First-principles data

At the DFT (LDA) level, a 2D sheet of Pt3S2TeSe3 (remark: doubtful) shows an electron affinity of 4.8 eV.
At the r2SCAN+SOC level, a neutral W vacancy (VW) (site 3 of 3) in W3Rh5 [Amm2] (32-atom host supercell) shows a density of states within about 0.4 eV of the Fermi level of 0.761 states/eV per atom.
At the rev-vdW-DF2 level, a neutral Pt vacancy in Hf2V3Pt [R-3m] (24-atom cell, from the pure elements) (remark: doubtful: it includes the strain energy of another functional's geometry) shows a formation energy of 5.5 eV.
According to HISS+SOC, LaY3Si4 [Amm2] has a volume of 23 Å³/atom.
As measured, undoped NiO (R-3m) has a band gap of 4.0 eV (powder, O K-edge x-ray emission and absorption). According to BLYP+U, Si substituting for Ni (SiNi) in NiO (nickel oxide) [R-3m] (1-in-14 replacement) has a calculated widest gap near the Fermi level of 2.800 eV and a calculated gap between filled and empty levels of 0.000 eV.
According to hybrid DFT (HSE06), the (100) Pd2Al surface [I4/mmm] (13.2 Å thick film) (remark: doubtful: it includes the strain energy of another functional's geometry) has a surface energy of 2.0 J/m2.
According to DFT (r2SCAN), Sb substituting for P (next to 3 Hf, 1 Sc and 2 Y) in YScHf2P4 [P2/m] (1 in 16) has a density of states within about 0.4 eV of the Fermi level of 0.327 states/eV per atom.
According to rev-vdW-DF2, the (10-11) RhPd4 surface [R-3m] (4.7 Å thick film) has a work function of 5.2 eV.